Computed values

According to HSE06, TaLaCa2O6 (space group R-3, No. 148) (at the lattice parameters of Sr2LaTaO6) has a calculated smallest direct gap of 5.252 eV.
At the r2SCANh level, alpha-germanium monosulfide (+1.6% axial strain in the [001] direction) shows a calculated smallest direct gap of 1.887 eV. As measured, unstrained GeS (Pnma) has a smallest direct gap of 1.6 eV (single crystal, room-temperature absorption).
At the LDA level, AlB2N3 (space group P-4m2, No. 115) shows a calculated smallest direct gap of 3.319 eV.
According to MS0, ZrMgNa2Se4 (space group P2/m, No. 10) has a calculated smallest direct gap of 1.095 eV.
According to PBEsol+D3(BJ), rock-salt BaO (space group Fm-3m) (at 4 GPa) has a calculated smallest direct gap of 1.661 eV. In experiments on BaO (NaCl type, Fm-3m) at ambient pressure, the smallest direct gap is 3.98 eV (single crystal, 2 K, direct gap at X point).
At the HSE06 level, TiBaP2S8 (space group P-3, No. 147) ((0001)-plane biaxial strain: +1.5%) shows a calculated smallest direct gap of 1.724 eV.
According to HSE06+D3(BJ), 2H-tungsten diselenide (-1.5% axial strain in the [11-20] direction) has a calculated smallest direct gap of 2.029 eV. When unstrained WSe2 (2H, P63/mmc) is measured, the smallest direct gap is 1.73 eV.
According to PBEsol, ordered CdS0.25Se0.75 (space group Pm, No. 6) (+1.6% biaxial (001) strain at constant perpendicular cell length) has a calculated smallest direct gap of 0.527 eV.